* BaZnAsF in P4/nmm: PBE length of lattice vector a 4.271 Å, unit cell dimension c 9.608 Å, calculated density 5.620 g/cm³, mean nearest-neighbor separation 2.632 Å [experimental value: a = 4.235, c = 9.543 Å (powder XRD)]
* FeCrSi2 in P21: PBEsol length of lattice vector a 4.493 Å, lattice constant b 4.456 Å, unit cell dimension c 4.495 Å, calculated density 6.054 g/cm³, mean nearest-neighbor separation 2.274 Å, β angle of the conventional unit cell 90.87 deg